DFT results

compound & symmetry & functional & calculated band gap [eV] & observed \\
\hline
NaBiTeS & R3m & HSE06 & 2.02 & - \\
PtGeTe4 & C2/m & HSE06 & 0.00 & - \\
Ir3 Nb4 Rh1 & No. 47 & r²SCAN & 0.00 & - \\
Mn1 O6 Sn2 & No. 136 & HSE06 & 2.44 & - \\
K$_2$Mn(SO$_4$)$_2$·2H$_2$O & No. 2 & r2SCAN+U & 4.80 & - \\
Cs1 I1 & No. 225 & GW (G0W0@r2SCAN) & 6.51 & Cs1 I1 (Pm-3m): band gap 6.2 eV \\
Ra2PuTiO6 & Fm-3m & HSE06 & 3.43 & - \\
Be17 Ca12 O29 & No. 216 & HSE06 & 5.05 & - \\
La3 N4 Nb1 & No. 31 & HSE06 & 0.00 & - \\
Cu1 S4 Ta1 V1 & No. 74 & HSE06 & 0.00 & - \\
La4 S2 Se1 Si1 & No. 10 & r2SCAN+rVV10 & 0.00 & - \\
H4 N1 O12 P3 Zr2 & No. 161 & r²SCAN & 5.11 & - \\